## Ga2AgLiSe3Te in P1, No. 1
N12 results
remark: doubtful: it includes the strain energy of another functional's geometry
formation energy: -0.57 eV/atom

## Cs2P2S5O in Imm2
HSE results
D_calc: 2.584 g cm⁻³
mean nearest-neighbour distance: 2.242 Å
cell length a: 7.302 Å
lattice parameter b: 9.362 Å
lattice parameter c: 9.474 Å
avg. NN distance (S): 1.996 Å

## AlCuMg in Imma, No. 74, 15 GPa
GGA-PBEsol results
remark: without LO-TO splitting
maximum zone-center phonon frequency (no LO-TO splitting): 535 cm⁻¹

## NaK3C4N4 in Fmm2, No. 42
vdW-DF3-opt1 results
remark: doubtful
CBM effective mass: 1.74 m_0

## Zr3PtCu2Zn3 in P-62m
GGA-PBEsol results
formation energy: -0.42 eV/atom

## In3NiCu in P3m1, No. 156
GGA-PBEsol results
B_0: 97 GPa

## Ga2Ag2TeSe3 in C2, No. 5
GGA-PBEsol results
V/N: 25.6 Å³/atom

## BaTa2F6 in P-31m
r2SCAN+D3(BJ)-ATM results
V/N: 14.8 Å³/atom

## Zr3NbN4 in Pmm2
r²SCAN results
V/N: 11.7 Å³/atom

## NiPdO2 in R-3m, No. 166, -1% equibiaxial strain in (0001)
GGA-PBEsol results
remark: without LO-TO splitting
maximum zone-center phonon frequency (no LO-TO splitting): 623 cm⁻¹

## MnP-type WP, +2% (010) biaxial strain, out-of-plane dimension fixed
HSE results
remark: without LO-TO splitting
maximum zone-center phonon frequency (no LO-TO splitting): 408 cm⁻¹

## RuW3CN3 in P-6m2
HSE results
average DOS within approximately ±0.2 eV of the Fermi level: 0.397 states/eV per atom

## Ga3RhY3Si2 in P-62m, No. 189
PBEsol+DMFT results
largest long-lived d-shell local moment in the paramagnetic state: 0.039 Bohr magnetons
maximum equal-time d-shell moment: 1.194 Bohr magnetons
quasiparticle mass renormalisation: 1.012

## SrAg2Sn3 in P6/mmm
BLYP results
formation energy: -0.14 eV/atom

## Ge2N2O in Imm2
LDA results
theoretical E_g^dir: 3.196 eV

## Pb4Sn2SeTe5 in P3m1
r²SCAN results
formation energy: -0.45 eV/atom

## α-ZnP2, strained +3% in shear between [001] and [100]
HSE results
theoretical band gap: 2.18 eV
experiment: unstrained ZnP2 (P41212): band gap 2.22 eV (4.2 K, indirect absorption edge)

## GaCu2Ti in P63/mmc, No. 194
r²SCAN results
average DOS within approximately ±0.2 eV of the Fermi level: 0.454 states/eV per atom

## InMoO4F in C2/m
r2SCAN+D3(BJ) results
theoretical E_g^dir: 4.490 eV

## Lu2AsBi in R-3m, on the lattice of La2AsBi
LDA results
average DOS within approximately ±0.2 eV of the Fermi level: 0.152 states/eV per atom
average band velocity magnitude at E_F: 4.977 10⁵ m/s

## Au2SnTe3 in Cmc21
LDA results
average DOS within approximately ±0.4 eV of the Fermi level: 0.369 states/eV per atom

## InBiTa2O8 in P-1
GGA-PBEsol results
remark: without LO-TO splitting
maximum zone-center phonon frequency (no LO-TO splitting): 856 cm⁻¹

## AuGeTe4 in C2/m, No. 12
rev-vdW-DF2 results
remark: without LO-TO splitting
maximum zone-center phonon frequency (no LO-TO splitting): 149 cm⁻¹

## Ba2GeO4 in I4/mmm, No. 139
r²SCAN results
remark: without LO-TO splitting
maximum zone-center phonon frequency (no LO-TO splitting): 536 cm⁻¹